DFT results

cubic ReO3 (Pm-3m), +1% [111] uniaxial strain / MS-B86bl / volume: 14 Å³/atom; vs observed: unstrained ReO3 (Pm-3m): volume = 13.02 Å³/atom (diffraction)
TiTa2Nb3 (P4/mmm), +3% uniaxial strain along [110] / OFR2 / calculated band gap: 0.0 eV
MnTiF6 (R-3) / r2SCAN+rVV10 / net magnetic moment: 0.6 μB/atom
CN (Pnnm) / r2SCAN+D3(BJ) / static dielectric constant: 6
TaMo5 (Cmmm) / DFT-HSE06 / volume: 16 Å³/atom
WVTiC3 (P-6) / DFT-HSE06 / volume: 10 Å³/atom
Mg2ScTaO6 (R3) / MACE-MPA-0 (machine-learned potential) / elastic constant C44: 87.11 GPa / Poisson's ratio (Hill average): 0.267 / longitudinal speed of sound in a polycrystal: 7.097 km/s / transverse speed of sound in a polycrystal: 4.002 km/s / elastic Debye temperature: 589.8 K
L12 Ni3Mn (Pm-3m), using the Ni3Pd cell parameters / PET-OMat-S (machine-learned potential) (remark: without LO-TO splitting) / highest zone-center phonon frequency: 251 cm-1
BaNi2Ga2 (I4/mmm) / SevenNet-0 (machine-learned potential) / formation energy: -0.3 eV/atom
BeCu2SiS4 (I-42m) / DFT (LDA) / formation energy: -0.7 eV/atom
TaGa2 (P4/mmm) / DFT-r2SCAN / volume: 20 Å³/atom
LiTiPtAl (F-43m), using the LiTiPtGa cell parameters / DFT-r2SCAN / calculated smallest direct gap: 1.687 eV
AlB4N5 (I-4m2) / QSGW / calculated smallest direct gap: 5.927 eV
SrSn4Se5 (Immm) / DFT-r2SCAN / formation energy: -0.8 eV/atom
MgAuSn (F-43m), on the lattice of MgCuSn / LDA (VWN) / density of states within about 0.2 eV of the Fermi level: 0.317 states/eV per atom / mean Fermi velocity: 10.68 10⁵ m/s
Lu2NiZn (Fm-3m) / BLYP / density of states within about 0.2 eV of the Fermi level: 0.545 states/eV per atom / mean Fermi velocity: 5.090 10⁵ m/s